Simulation summary

Formula  Space group  System  Theory  Remark  Result  measured
SrPdCl4  I4/mcm  -  HSE06  -  theoretical direct band gap 2.60 eV  -
Zr7Y3Si8  P1  species: O2  r2SCAN  -  energy released on O2 uptake 12.00 eV per molecule; relative mass taken up as O2 in the first step 2.1 %  -
Be5MnP4  I-4  -  r²SCAN+rVV10  -  formation energy per atom -0.32 eV/atom  -
Cu3Na3As2  R-3m  -  PBE  -  V/N 20.0 Å^3/atom  -
CsRbO  P21/m  -  HSE06  -  theoretical bandgap 2.71 eV  -
Ca2CoAlO5  P1  -  r²SCAN+U  -  max. atomic moment 2.86 μB; μ_0M_s 0.00 T; energy of the lowest non-ferromagnetic order relative to the ferromagnetic state -3 meV per magnetic atom  -
Pb2Ni3La2  R-3m  -  r2SCAN  -  density 9.27 g/cc; energy above the lowest-energy combination of other phases 143 meV atom⁻¹; cohesive energy 4.26 eV/atom; Fermi-level density of states 0.56 per eV per atom  -
Zn8Ba  Fm-3m  -  r2SCAN  -  density 6.50 g/cc; cohesive energy 1.66 eV/atom; Fermi-level density of states 0.43 per eV per atom  -
Co2PO4  I-42d  -  r2SCAN  -  capacity for lithium uptake on discharge to 1.5 V 378 mAh/g; volume change on Li uptake down to 1.5 V 26 %  -
VCl3  P-1  -  r²SCAN+U+rVV10  -  V/N 23.1 Å^3/atom  VCl3 (R-3): volume = 22.62 Å³/atom (diffraction)
Mn6Fe3Sb8  C2  -  r2SCAN  -  V/N 20.1 Å^3/atom  -
GaFeO2F2  I41md  -  r²SCAN+U  -  maximum altermagnetic splitting ΔE_max 0.40 eV; average AM spin splitting 0.093 eV; energy gain of the most stable altermagnetic configuration over the lowest non-altermagnetic one 81.1 meV per magnetic atom  -
Ca2K2OTe2  I4/mmm  -  r²SCAN+rVV10  -  density 3.58 g/cc; energy above the lowest-energy combination of other phases 29 meV atom⁻¹; cohesive energy 3.99 eV/atom  -
FeRe4Hf9  P63/mmc  -  r2SCAN  -  formation energy per atom -0.28 eV/atom  -
RhNa2P  P4/nmm  -  r2SCAN  -  magnetization M 0.00 μB per atom  -
Al3Th2C4  P3m1  -  PBE  -  density 7.42 g/cc; energy above the lowest-energy combination of other phases 95 meV atom⁻¹; cohesive energy 6.23 eV/atom; Fermi-level density of states 0.19 per eV per atom  -
TcRuI4Cl2  C2/m  -  HSE06+D3  -  density 5.53 g/cc  -
Sn4Ga2Mn6Tm  P6/mmm  -  r2SCAN  4f levels left out  theoretical bandgap 0.00 eV  -
Mn2YRaO6  Pmc21  -  r2SCAN  -  V/N 11.8 Å^3/atom  -
Rb2VO(P2O7)  Pnma  -  r²SCAN+U  -  theoretical bandgap 2.74 eV  -
scheelite-type PbWO4  I41/a  -  r²SCAN+rVV10  -  formation energy per atom -2.11 eV/atom  formation enthalpy = -1121 kJ/mol (298 K, Kubaschewski's thermochemical tables)
CuY2O4  I4/mmm  -  r2SCAN  -  max. atomic moment 0.48 μB; μ_0M_s 0.00 T; energy of the lowest non-ferromagnetic order relative to the ferromagnetic state -49 meV per magnetic atom  -
K2Fe2O7B2  P321  -  r2SCAN  -  formation energy per atom -2.15 eV/atom  -
HfFeSr2O6  I-4c2  -  PBE+U  -  formation energy per atom -2.90 eV/atom  -